DFT results

1. Sr2OTe (P4/nmm): DFT (LDA) volume 25.6 Å^3/atom
2. HfSiO4 (I41/amd), -0.5% uniaxial strain along [001]: GAM volume 10.9 Å^3/atom; vs experimental value: unstrained HfSiO4 (I41/amd): volume 10.73 Å³/atom (diffraction)
3. Ca4N2Se (Cmcm): DFT-HSE06 volume 19.8 Å^3/atom
4. C16H12N8S2 (P-1): MACE-MPA-0+D3(BJ) (machine-learned potential) volume 11.0 Å^3/atom; vs experimental value: volume 10.72 Å³/atom (153 K, diffraction)
5. CsCuCoS2 (I-4m2), +1.5% [001] uniaxial strain: MACE-MPA-0 (machine-learned potential) volume 21.7 Å^3/atom
6. Ta2Mn3Al (P4/mmm), -2.4% biaxial strain in the (110) plane: optB86b-vdW volume 13.2 Å^3/atom
7. Ti2RhAl5 (C2/m): DFT-PBEsol volume 15.2 Å^3/atom
8. PbCd4Te5 (I4/mmm): DFT-r2SCAN volume 29.5 Å^3/atom